Simulation summary

[r²SCAN] copper hafnium oxide (Cu2HfO3) [R3c]: calculated minimum direct energy gap = 1.87 eV
[r2SCAN+rVV10] In2GeSe5 [R-3m]: net magnetic moment μ = 0.00 Bohr magnetons per atom
[HSE] ordered In0.375Al0.625As [Pm]: E_f = -0.50 eV atom⁻¹
[r2SCAN+rVV10] Li3BaCuTe3 [Pmm2]: compression modulus = 37 GPa
[r2SCAN+U] LiFe2SbO6 [Cmc21]: average volume per atom = 10.6 Å^3/atom
[r2SCAN+U] Cu5FeGa2Rh4O13 [P-6m2]: average volume per atom = 11.4 Å^3/atom
[PBEsol+DMFT at 600 K] Fe3O5 [C2/c], double counting: following, bands: pbesol, kelvin: 600: magnetic-ion share of the DOS at whichever edge of that gap has the smaller share = 0.00 %
[r2SCAN+rVV10] Cu2SiO3(SeO3) [P1]: E_f = -1.45 eV atom⁻¹
[r²SCAN] Ba3TeS2 (001) surface [Pnma]: valence band maximum below the vacuum level = 4.41 eV
[HSEsol] lithium mercury sulfide (Li4HgS3) [C2/m]: calculated VBM–CBM gap = 3.77 eV
[HSE] wurtzite silicon carbide: calculated VBM–CBM gap = 3.15 eV [measured: band gap 3.3 eV (2H, indirect)]
[LAK] B3 aluminum phosphide: modulus of rigidity = 57 GPa, elastic modulus (E) = 140 GPa
[r²SCAN] calcium platinum gallium oxide (CaPtGa2O5) [P1]: average volume per atom = 12.5 Å^3/atom
[GGA-PBEsol] Sc-Ni-Ga compound Sc8Ni5Ga3 [Pm-3m]: modulus of rigidity = 41 GPa, elastic modulus (E) = 108 GPa
[r²SCAN] potassium silver molybdenum sulfide (K8Ag2MoS8) [Cc]: modulus of rigidity = 6 GPa, elastic modulus (E) = 17 GPa
[r2SCAN+rVV10] lanthanum yttrium bismuth oxide (LaY4BiO10) [P21/c], non-spin-polarized: average volume per atom = 14.5 Å^3/atom
[r²SCAN] SrHgSb2O7 [Imma], gap: G0W0, wavelength: 589, thickness: 500: calculated EP at the smallest direct gap = 0.00 eV
[HSE] AgZn2(PO4)2 [P21/c]: calculated minimum direct energy gap = 2.22 eV
[r²SCAN] W3MnRh4 [Pmm2]: compression modulus = 264 GPa
[r2SCAN+rVV10] SrCaTiO4 [P4/nmm], (001) surface: γ_surf = 0.92 J/m2
[r²SCAN] monoclinic gallium(III) sulfide: average volume per atom = 22.0 Å^3/atom [measured: volume 21.34 Å³/atom (294 K, diffraction)]
[r2SCAN+U] MnTe6O13 [R-3]: site magnetic moment (max.) = 4.22 μ_B, saturation magnetisation μ_0M_s = 0.00 T, magnetic energy difference ΔE = E_other − EFM (lowest-energy other order) = -4 meV per magnetic atom
[r²SCAN] Co-Ni-Cu compound Co3Ni4Cu [P4/mmm]: average volume per atom = 10.7 Å^3/atom
[r2SCAN+U+rVV10] nickel zirconium fluoride (NiZrF7) [Cc]: density ρ = 4.26 g/cm^3, signed distance to the hull of all other phases (positive above) = 164 meV per atom